## Ta6C2N (P312)
MACE-MPA-0 (machine-learned potential) results
volume: 13.8 Å³ per atom

## MgZnCdO3 (Cm)
PBEsol results
volume: 13.1 Å³ per atom

## Pt3Ga (R-3m)
PET-OMat-S (machine-learned potential) results
volume: 15.3 Å³ per atom
observed: Pt3Ga (P4/mbm): volume = 14.76 Å³/atom (diffraction)

## Mg2Y4Ge3Sb (Amm2)
PET-MAD-S 1.6 (machine-learned potential) results
volume: 23.3 Å³ per atom

## SnGe3F8 (C2)
r2SCAN+rVV10 results
volume: 15.8 Å³ per atom

## HfSnO4 (Cmmm)
PW91 results
volume: 12.9 Å³ per atom

## RuCoGaAl (P4mm)
PBE results
volume: 12.8 Å³ per atom

## Cs2AgInCl6 double perovskite (Fm-3m)
PBEsol results
volume: 28.0 Å³ per atom
observed: volume = 28.68 Å³/atom (213 K, diffraction)

## rock salt SnAs (Fm-3m)
PBEsol results
volume: 23.3 Å³ per atom

## Hf5Zr (P-6m2)
PET-OMAD-S (machine-learned potential) results
volume: 21.6 Å³ per atom

## 3C-SiC (F-43m)
LDA results
volume: 10.3 Å³ per atom
observed: volume = 10.35 Å³/atom (diffraction)

## Al3In3Ga2P2As6 (Pm)
PET-OMat-S (machine-learned potential) results
volume: 25.0 Å³ per atom

## NaBiS2 (R-3m)
PET-OMat-S (machine-learned potential) results
volume: 24.4 Å³ per atom

## La8SnPb5 (I-4)
MACE-MPA-0 (machine-learned potential) results
volume: 34.4 Å³ per atom

## CaLaAlO4 (I4mm)
r2SCAN results
volume: 12.1 Å³ per atom

## PtAu (P4/mmm)
r2SCAN results
volume: 16.3 Å³ per atom

## CsRbSnBr6 (F-43m)
revTPSS results
volume: 36.9 Å³ per atom

## InSbSTe2 (R3m)
PBE+D3(BJ) results
volume: 28.2 Å³ per atom

## TaHf2NbSi4 (Pmmm)
PBE results
volume: 16.7 Å³ per atom

## NaAlGe (P4/nmm)
PET-OMat-S (machine-learned potential) results
volume: 21.8 Å³ per atom
observed: volume = 21.46 Å³/atom (diffraction)

## Bi4Sb2Te9 (C2/m)
PET-OMat-S+D3(BJ) (machine-learned potential) results
volume: 33.3 Å³ per atom

## CuAg3In3Sn (Pmm2)
PET-OMat-S (machine-learned potential) results
volume: 21.1 Å³ per atom

## Ta6Mo (C2/m)
PBEsol results
volume: 17.3 Å³ per atom

## Cd3Zn2S3Se2 (R3m)
PET-MAD-S 1.6+D3(BJ) (machine-learned potential) results
volume: 23.9 Å³ per atom